compound & space group & case & experiment & theory & remark & result \\
\hline
Li$_2$CoCl$_4$ & #65 & +1.5% uniaxial strain along [010] & - & DFT (PBEsol) & doubtful: the cells may differ in a second way, such as a distortion that only some of them made, so their differences needn't come from the stated change & calculated band gap 0.00 eV \\
FeCoNi & P3m1 & +3% uniaxial strain along [0001], other dimensions held & - & DFT (PBEsol) & - & density of states within about 0.2 eV of the Fermi level 1.208 states/eV per atom; mean Fermi velocity 2.541 10⁵ m/s; spin polarisation near the Fermi level -64.86 %; largest spin moment on one atom 2.413 μB; energy relative to the unstrained cell 10.56 meV/atom; uniaxial stress, positive in tension 10.86 GPa \\
B3P2As & I-4m2 & +1% uniaxial strain along [100] & - & HSE06@PBE & - & calculated smallest direct gap 1.768 eV \\
tetragonal SiS2 & I-42d & -0.8% biaxial strain in the (001) plane & unstrained SiS2 (I-42d): volume 21.34 Å³/atom (diffraction) & DFT (PBE) & - & volume 22.9 Å³/atom \\
β-silicon(IV) bromide & - & at 1 GPa & - & r2SCAN meta-GGA & - & mean electron mass 0.66 m_e \\
CoRh & Cmcm & - & - & DFT (PBEsol) & not the ground state & lowest optical phonon at the zone centre (negative if imaginary) 138.8 cm⁻¹ \\
CeMg2Si2-type BaPd$_2$As$_2$ & - & - & band gap 0 eV (a metal, no gap) & DFT-LDA & - & calculated band gap 0.00 eV \\
α-sodium cobalt oxide & - & -3% uniaxial strain along [0001] & - & DFT (PBEsol) & - & energy relative to the unstrained cell 5.564 meV/atom; uniaxial stress, positive in tension -6.106 GPa \\
YScAlN3 & P3m1 & -2.4% uniaxial strain along [1-100] & - & PET-OMAD-S (machine-learned potential) & - & energy relative to the unstrained cell 6.279 meV/atom; uniaxial stress, positive in tension -7.870 GPa \\
Ba$_2$SnTiO$_6$ & #225 & -1% biaxial strain in the (001) plane & - & PET-OMat-S+D3(BJ) (machine-learned potential) & - & energy relative to the unstrained cell 2.616 meV/atom; mean in-plane stress, positive in tension -3.144 GPa \\
In3GaTeSe3 & P3m1 & -1% uniaxial strain along [0001] & - & PBE+D3(BJ) & - & lattice constant a 4.051 Å; lattice constant c 16.57 Å; density 5.491 g/cm³; mean distance to the nearest neighbour 2.653 Å; shortest distance from Ga to its first shell of neighbours 2.616 Å; longest distance from Ga to its first shell of neighbours 2.672 Å \\
Al$_2$InGaS$_6$ & #187 & - & - & DFT (PBE) & doubtful: the gap is so narrow that the bands may be inverted & mean electron mass 0.07 m_e \\
YInAl$_2$O$_6$ & #155 & - & - & AM05 & - & calculated band gap 2.29 eV \\
GaNO4 & I-4 & on the lattice of AlNO4 & - & mBJ & - & calculated smallest direct gap 7.565 eV \\
Y$_2$ScGaN$_4$ & #160 & - & - & r2SCAN meta-GGA & - & energy of formation -1.48 eV/atom \\
AlBN$_2$ & #115 & - & - & PBEsol+D3 & - & volume 8.1 Å³/atom \\
thorium brannerite (ThTi$_2$O$_6$) & - & - & - & LAK & - & hole mass (harmonic mean over directions) 1.310 m_e \\
Zn$_2$SnSiO$_6$ & #146 & - & - & DFT (PBE) & - & energy of formation -1.76 eV/atom \\
HfTaC$_2$ & #166 & - & - & PET-OMat-S (machine-learned potential) & - & energy of formation -0.86 eV/atom \\
CuPt-ordered GaAlAs2 & R3m & +1.2% biaxial strain in the (0001) plane & - & SevenNet-0 (machine-learned potential) & - & volume 24.0 Å³/atom \\
Re$_2$SSe$_3$ & #156 & - & - & rVV10 & - & calculated band gap 0.00 eV \\
Eu$_2$Ir$_3$Ga$_9$ & #63 & - & - & PBE+U & - & largest spin moment on one atom 6.700 μB \\
hafnium(III) nitride & #194 & -0.5% biaxial strain in the (0001) plane & unstrained HfN (Fm-3m): volume 11.53 Å³/atom (diffraction) & PET-OMat-S (machine-learned potential) & - & volume 11.6 Å³/atom \\
SnSi9 & I-4m2 & +1% uniaxial strain along [001] & - & DFT (PBEsol) & - & mean transverse strain -0.284 % \\